First-principles data

Cs2LiGeBr5 (Cmc2_1) was studied in r2SCAN+rVV10, where its atomic volume equals 34 Å3/atom.
Co12Zn2P7 (P-6) was studied in r2SCAN, where its atomic volume equals 11 Å3/atom.
V5Al2H2 (C2/m) was studied in r2SCAN, where its atomic volume equals 12 Å3/atom.
Y4NiAl3 (P4/mmm) was studied in r2SCAN, where its atomic volume equals 22 Å3/atom.
Within r2SCAN, L12 MgAg3 is found to have an atomic volume of 17 Å3/atom. Measurements on it find a volume of 17.34 Å³/atom (diffraction).
Within r2SCAN, TiRhIrIn (F-43m) is found to have an atomic volume of 16 Å3/atom.
Within r2SCAN+rVV10, Hf2TeS6 (C2/m) is found to have an atomic volume of 24 Å3/atom.
Within r2SCAN, FrLiAm2O4 (Cmcm) is found to have an atomic volume of 17 Å3/atom.
CdInIO6 (P-31c) was studied in r2SCAN, where its atomic volume equals 13 Å3/atom.
NiCo2IrSe8 (P2/m) was studied in r2SCAN, where its atomic volume equals 18 Å3/atom.
Within r2SCAN+U, LiMn(HPO4)2 (P2_12_12) is found to have an atomic volume of 10 Å3/atom.
YPd5Si (P4/mmm) was studied in r2SCAN, where its atomic volume equals 16 Å3/atom.